Calculated properties

manganese vanadium oxide MnVO₄ (Cm, #8)
functional: r2SCAN+U
ΔEf: -2.17 eV atom⁻¹

CuMnO₂F₂ (Cmmm, #65)
functional: r2SCAN+rVV10
ρ_calc: 4.69 g/cc
decomposition energy (negative if stable): 134 meV atom⁻¹
E_coh: 4.34 eV atom⁻¹
DOS(EF): 0.09 per eV per atom

ScBC (P6₃/mmc, #194)
functional: r2SCAN+rVV10
V/N: 8.9 A^3/atom

CaAu6Bi2 (P3m1)
functional: DFT (r2SCAN)
ρ_calc: 14.13 g/cc
decomposition energy (negative if stable): 27 meV atom⁻¹
E_coh: 3.29 eV atom⁻¹
DOS(EF): 0.29 per eV per atom

LuSbO₄ (C2/c, #15)
functional: r2SCAN+rVV10
ΔEf: -2.58 eV atom⁻¹

strontium iron ruthenium oxide Sr₂FeRuO₆ (I4/m, #87)
functional: DFT (PBE)
ρ_calc: 5.78 g/cc
decomposition energy (negative if stable): -8 meV atom⁻¹
E_coh: 5.26 eV atom⁻¹

sodium strontium antimonide NaSrSb (P6̄2m, #189)
functional: r2SCAN+rVV10
theoretical direct gap Eg^dir: 1.41 eV

lithium niobium molybdenum oxide LiNbMoO₆ (P4̄, #81)
functional: an optimally tuned hybrid (PBE-based)
tuned short-range Hartree–Fock exchange fraction: 20.4 %
spread of the WF selected for tuning: 1.15 Å²

ordered Zn₂NI₀.₅Cl₀.₅ (Pmn2₁, #31)
functional: hybrid DFT (HSE06)
theoretical electronic band gap: 3.39 eV

MgGa₂GeN₄ (I4̄2m, #121)
functional: DFT (r2SCAN)
V/N: 11.5 A^3/atom

Na₂BiSbSe₄ (P2/m, #10), metal: Na
functional: r2SCAN+rVV10
cathodic limit vs. Na: 1.60 V
gravimetric sodium storage capacity in the initial reduction step: 39 mAh/g
oxidative decomposition voltage relative to sodium metal: 2.28 V
specific capacity for sodium removal in the first oxidation step: 39 mAh/g

HfAuAl intermetallic (F4̄3m, #216)
functional: r2SCAN+rVV10
ΔEf: -0.58 eV atom⁻¹

LiWCl6 (R3)
functional: DFT (r2SCAN)
ΔEf: -1.30 eV atom⁻¹

LaSc₄Al₅ intermetallic (R3̄m, #166), non-spin-polarized
functional: DFT (r2SCAN)
V/N: 20.9 A^3/atom

ClO₂F₃ (Imm2, #44)
functional: r2SCAN+rVV10
theoretical direct gap Eg^dir: 3.57 eV

Ba₂BiAt (R3̄m, #166)
functional: hybrid DFT (HSE06)
theoretical direct gap Eg^dir: 1.54 eV

Suzuki-type Na₆FeCl₈
functional: r2SCAN+U
remark: the magnetic order is undecided
maximum on-site magnetic moment: 3.64 μ_B
net magnetization: 0.00 T
E(lowest non-FM order) − E(FM): 0.0 meV per magnetic atom

Li2V2O5(SO4) (Fmm2), no spin
functional: r2SCAN+U
ρ_calc: 2.67 g/cc

Li8PtO6 (R-3)
functional: r2SCAN+rVV10
net magnetization: 0.00 μB per atom

strontium nickel oxide SrNiO₂ (Cmcm, #63), non-spin-polarized
functional: r2SCAN+U
ΔEf: -2.01 eV atom⁻¹

La2ZnNiO5 (Ima2)
functional: r2SCAN+U
ρ_calc: 6.58 g/cc

LuRu3B2 (P6/mmm)
functional: DFT (r2SCAN)
shear modulus μ: 114 GPa
Young's modulus: 295 GPa

lithium cobalt germanide LiCo₂Ge (Fm3̄m, #225), double counting: fixed, kelvin: 600
functional: PBEsol+DMFT at 600 K with a fixed double counting, paramagnetic
DMFT bandgap Eg in the PM phase: 0.0 eV
m*/m_DFT from DMFT: 1.5
DMFT electronic specific heat coefficient per formula unit: 5.7 mJ/(mol K²)
maximum single-axis long-lived local moment of the paramagnetic phase from DMFT: 0.2 μ_B
highest DMFT-calculated instantaneous local moment along the quantization axis: 1.37 μ_B

cesium aluminum hydride Cs₂AlH₃ (Cmcm, #63)
functional: HSEsol
V/N: 26.2 A^3/atom

bismuth mercury oxide Bi₂HgO₆ (P3̄1m, #162)
functional: hybrid DFT (HSE06)
theoretical electronic band gap: 0.49 eV

MnRu intermetallic (Pnma, #62)
functional: DFT (r2SCAN)
V/N: 13.5 A^3/atom

YBi₂O₃Cl₃ (P2₁/m, #11)
functional: r2SCAN+rVV10
ρ_calc: 6.68 g/cc
E_coh: 4.62 eV atom⁻¹

YPb intermetallic (Cmcm, #63)
functional: the RPA on formation and cohesion (on PBEsol's orbitals)
ACFDT-RPA formation energy: -0.64 eV atom⁻¹
RPA atomization energy per atom: 4.06 eV atom⁻¹

BaCaO2 (P63/mmc)
functional: HSEsol
net magnetization: 0.00 μB per atom

BaSbO₃ (R3̄, #148)
functional: DFT (r2SCAN)
theoretical direct gap Eg^dir: 2.12 eV
expt.: BaSbO3 (breathing-distorted cubic perovskite, Fm-3m): smallest direct gap = 2.54 eV (powder, 300 K, diffuse reflectance spectroscopy)

Mn₉Al intermetallic (P2₁, #4)
functional: DFT (r2SCAN)
V/N: 14.2 A^3/atom

iron bromide FeBr₃ (R3̄, #148)
functional: r2SCAN+rVV10
net magnetization: 0.00 μB per atom